DFT results

wurtzite MgS (P63mc) by GGA-PBEsol => volume per atom 22.5 Å³ per atom; vs measured: MgS (Fm-3m): volume = 17.61 Å³/atom (diffraction)
beta-PdZn (#123) by GGA-PBEsol => volume per atom 13.7 Å³ per atom; vs measured: volume = 14.06 Å³/atom (diffraction)
NaAlS2 (I41/amd) by LDA => volume per atom 17.3 Å³ per atom
HgO (mercury(II) oxide) (#152) by GGA-PBE => volume per atom 18.5 Å³ per atom; vs measured: HgO (Imm2): volume = 16.13 Å³/atom (diffraction)
hexagonal close-packed zirconium by WC => volume per atom 22.6 Å³ per atom; vs measured: volume = 23.28 Å³/atom (diffraction)
AlCoCu₂ (#156), at 10 GPa by GGA-PBEsol => volume per atom 11.2 Å³ per atom
Cd4SeTe3 (P3m1) by GGA-PBEsol => volume per atom 32.7 Å³ per atom
BiNi₂Sn (#187), at 16 GPa by r²SCAN => volume per atom 16.2 Å³ per atom